DFT results

Ir₃Cu [#47] by HSE => volume per atom 13.5 A^3/atom
NbFe₂Ni [#123], external pressure of 2.5 GPa by r²SCAN => volume per atom 12.4 A^3/atom
Pd₃Si [#221] by HISS => volume per atom 14.0 A^3/atom
TiMoSSe₃ [#156], (0001)-plane biaxial strain: -0.8% by r²SCAN+D3(BJ) => volume per atom 20.2 A^3/atom
aluminium arsenide (AlAs) [#136] by PET-OMat-S (machine-learned potential) => volume per atom 24.7 A^3/atom [measured: AlAs (F-43m): volume = 22.67 Å³/atom (diffraction)]
Si5GeSn4 [R3m], at 1 GPa by MACE-MPA-0 (machine-learned potential) => volume per atom 26.0 A^3/atom
AgCuAl₂Te₄ [#82] by r²SCAN+rVV10+SOC => volume per atom 28.6 A^3/atom
monoclinic H₂CdO₂ by BEEF-vdW => volume per atom 10.8 A^3/atom [measured: volume = 9.85 Å³/atom (diffraction)]